Calculated properties

Calculations on magnesium germanium nitride in R3m, no. 160 (+2% (0001) biaxial strain) with HSE yield a calculated lowest direct bandgap of 0.998 eV. Experimentally, MgGeN2 (Pna21) has a band gap of 4.28 eV (film, optical transmittance).
Calculations on W2S3Se in Pm, no. 6 with r²SCAN+rVV10 yield a calculated lowest direct bandgap of 1.451 eV.
Calculations on wurtzite silicon carbide (under uniaxial strain of -0.5% in the [0001] direction) with HSE06@PBE yield a calculated lowest direct bandgap of 5.005 eV. Experimentally, unstrained SiC (cubic, F-43m) has a smallest direct gap of 6.0 eV (300 K).
With GFN1-xTB (tight binding), we obtain for TiO2(B) in C2/m (+1.5% biaxial strain in the (001) plane) a calculated lowest direct bandgap of 2.114 eV. Experimentally, unstrained TiO2 (anatase, I41/amd) has a smallest direct gap of 3.5 eV.
With GGA-PBE, we obtain for La2ScAlO6 in P4/mmm, no. 123 (at a pressure of 6 GPa) a calculated lowest direct bandgap of 2.936 eV.
Calculations on InGa2P3 in Cm, no. 8 (under uniaxial strain of +1.5% in the [100] direction) with GGA-PBE yield a calculated lowest direct bandgap of 1.156 eV.
Calculations on a sheet of SnSe2 (-1.5% biaxial strain in its plane) with GGA-PBE yield a calculated lowest direct bandgap of 1.101 eV.
With GW (G₀W₀@LDA), we obtain for STO in P4mm, no. 99 (+0.8% (001) biaxial strain) a calculated lowest direct bandgap of 3.767 eV. When unstrained SrTiO3 (cubic perovskite) is measured, the smallest direct gap is 3.75 eV (298 K, Gamma-Gamma).
Calculations on a freestanding sheet of In5GaTe4Se2 (in-plane ε_xx = ε_yy = +2%) with GGA-PBEsol yield a calculated lowest direct bandgap of 1.328 eV.
Calculations on W3MoSe8 in P-6m2, no. 187 with GFN1-xTB (tight binding) yield a calculated lowest direct bandgap of 1.300 eV.
Calculations on chalcopyrite silver aluminum telluride (+1.5% (001) biaxial strain) with PW91 yield a calculated lowest direct bandgap of 0.963 eV. Measurements on unstrained AgAlTe2 (chalcopyrite, I-42d) find a band gap of 2.2 eV.
Calculations on NbNO in C2/m, no. 12 with PBE0@PBE yield a calculated lowest direct bandgap of 3.875 eV. In experiments on NbNO (P21/c), the optical gap is 2.1 eV (at an unstated temperature, on a film).
With HSE06@PBE, we obtain for Pb2SnS4 in Ama2, no. 40 a calculated lowest direct bandgap of 2.550 eV.
Calculations on In3ScO6 in R3, no. 146 (at the lattice parameters of In3GaO6) with PW91 yield a calculated lowest direct bandgap of 2.376 eV.
Calculations on AuAsP2O7 in C2, no. 5 with r²SCAN yield a calculated lowest direct bandgap of 2.762 eV.
Calculations on yttrium pyrogermanate in C2/m, no. 12 (at the lattice parameters of Y2Si2O7) with HSE06@PBE yield a calculated lowest direct bandgap of 6.155 eV.
With GGA-PBE, we obtain for CdZnSeTe in P3m1, no. 156 (+1.5% (10-10) biaxial strain) a calculated lowest direct bandgap of 0.510 eV.
Calculations on AlB2P3 in Cmcm, no. 63 (at a pressure of 2 GPa) with rev-vdW-DF2 (remark: doubtful: the gap is so narrow that the bands may be crossed or inverted) yield a calculated lowest direct bandgap of 0.564 eV.
Calculations on Ba2BiTaO6 in R-3, no. 148 (-2% (0001) biaxial strain) with HSE06@PBE yield a calculated lowest direct bandgap of 3.823 eV. Experiment gives Ba2BiTaO6 (R-3) a band gap of 3.2 eV (film, 40 nm, optical absorption).
With HSE06@PBE, we obtain for LaYO3 in P3m1 (+3% biaxial strain in the (10-10) plane) a calculated lowest direct bandgap of 6.220 eV.
Calculations on CaCdF4 in P4/mmm, no. 123 (+0.8% (100) biaxial strain) with GW (G₀W₀@PBEsol) yield a calculated lowest direct bandgap of 7.120 eV.
Calculations on SiGe in Pmma, no. 51 (under uniaxial strain of -1.6% in the [001] direction) with GW (G₀W₀@PBE) yield a calculated lowest direct bandgap of 0.967 eV.
With GGA-PBEsol, we obtain for BaPbHf2O6 in Amm2, no. 38 a calculated lowest direct bandgap of 3.877 eV.
Calculations on Bi5SbSe2Te7 in P3m1 (-0.5% biaxial strain in the (0001) plane) with HSE06@PBE yield a calculated lowest direct bandgap of 0.361 eV.